Computed values

Crystal & Space group & System & Theory & Remark & Volume [Å³ per atom] & lab value \\
\hline
SrPb & Cmcm, #63 & - & DFT (r2SCAN) & - & 36.6 & volume 35.66 Å³/atom (diffraction) \\
4H-SiC & P63mc & +1.6% uniaxial strain along [1-100] & CHGNet 0.3.0 (machine-learned potential) & - & 10.5 & unstrained SiC (R3m): volume 10.33 Å³/atom (diffraction) \\
B27 TiSi & - & - & DFT (r2SCAN) & - & 14.8 & - \\
Ti3C2Si & P63/mmc & +1% uniaxial strain along [1-100] & DFT (r2SCAN) & - & 12.1 & unstrained Ti3C2Si (P63/mmc): volume 11.96 Å³/atom (diffraction) \\
Ba2Bi2O2Se3 & C2/m, #12 & under uniaxial strain of -1.5% in the [010] direction & DFT (PBEsol) & - & 26.0 & unstrained Ba2Bi2O2Se3 (P21/c): volume 26.45 Å³/atom (295 K, diffraction) \\
Hg3SSeTe & P3m1, #156 & - & DFT (r2SCAN) & - & 30.5 & - \\
HfSn2GeO8 & Cmm2 & -1.5% uniaxial strain along [100] & DFT (LDA) & - & 11.2 & - \\
KCuO & C2/c, #15 & under an applied pressure of 2.5 GPa & DFT (r2SCAN) & - & 18.2 & KCuO (I-4m2) at ambient pressure: volume 19.82 Å³/atom (diffraction) \\
FeCo3 & C2/m, #12 & - & PET-OMat-S (machine-learned potential) & - & 11.1 & - \\
ordered Sc0.75Al0.25N & Pm, #6 & -2% (010) biaxial strain & DFT (PBE) & - & 12.6 & - \\
Rb2PdAgF6 & Fm-3m, #225 & - & PET-MAD-S 1.6 (machine-learned potential) & - & 16.2 & - \\
TaVN2 & P-6, #174 & under an applied pressure of 6 GPa & PET-OMAD-S (machine-learned potential) & - & 10.0 & - \\
BiSbSe3 & Cc & +2% biaxial strain in the (100) plane & PET-OMAD-S (machine-learned potential) & doubtful: it relaxed to a cell whose proportions differ from the given one's by over 8% & 27.1 & - \\
Fe2BiSb2O7 & P21, #4 & - & PBE+U & - & 13.9 & - \\
ordered Ge0.25Si0.75O2 & P3m1, #156 & - & DFT (r2SCAN) & - & 17.8 & - \\
GeSnO3 & Amm2, #38 & - & MACE-MPA-0 (machine-learned potential) & - & 13.9 & - \\
BaCaMn2O6 & P4/mmm, #123 & - & PET-OMat-S (machine-learned potential) & not the ground state & 11.9 & - \\
Sn7Ge2Si7 & P3m1 & - & GFN1-xTB (tight binding) & - & 26.9 & - \\
In2B2N3P & Pmm2, #25 & - & rev-vdW-DF2 & - & 15.4 & - \\
MgGe2SiO5 & P3m1, #156 & under an applied pressure of 0.5 GPa & rVV10 & - & 13.2 & - \\
Ge2InSbTe5 & Cm, #8 & +1.5% (100) biaxial strain & SevenNet-0 (machine-learned potential) & - & 33.1 & - \\
ordered Si0.5Ge0.5 & P2/c, #13 & +4.5% (001) biaxial strain & PET-MAD-S 1.6 (machine-learned potential) & - & 18.0 & - \\
Bi & P4/nmm & at 1 GPa & MACE-MPA-0 (machine-learned potential) & - & 33.9 & Bi (R-3m) at ambient pressure: volume 35.38 Å³/atom (diffraction) \\
CsCl-type LiAg & Pm-3m & - & DFT (PBEsol) & - & 15.0 & volume 15.90 Å³/atom (diffraction) \\
CaCd2 & I4/mmm, #139 & - & DFT (PBEsol) & - & 24.4 & - \\
TaBiO4 & Cmcm, #63 & - & DFT (PBEsol) & - & 14.0 & TaBiO4 (Pnna): volume 13.72 Å³/atom (diffraction) \\
KRb3Ni2O4 & Amm2, #38 & -2.4% (001) biaxial strain & DFT (PBE) & - & 22.3 & - \\
ordered WSe1.25Te0.75 & P3m1, #156 & - & PBE+D3(BJ) & - & 21.3 & - \\
ordered ScGa0.5Al0.5 & Cmmm, #65 & - & DFT (LDA) & - & 17.9 & - \\
Re2MoO9 & P4/mmm, #123 & - & PET-MAD-S 1.6 (machine-learned potential) & - & 13.3 & - \\
PbHgSeTe & R3m, #160 & - & DFT (PBEsol) & - & 27.7 & - \\
NbWS3Te & P3m1, #156 & -1% (0001) biaxial strain & PBE+D3(BJ) & - & 18.9 & - \\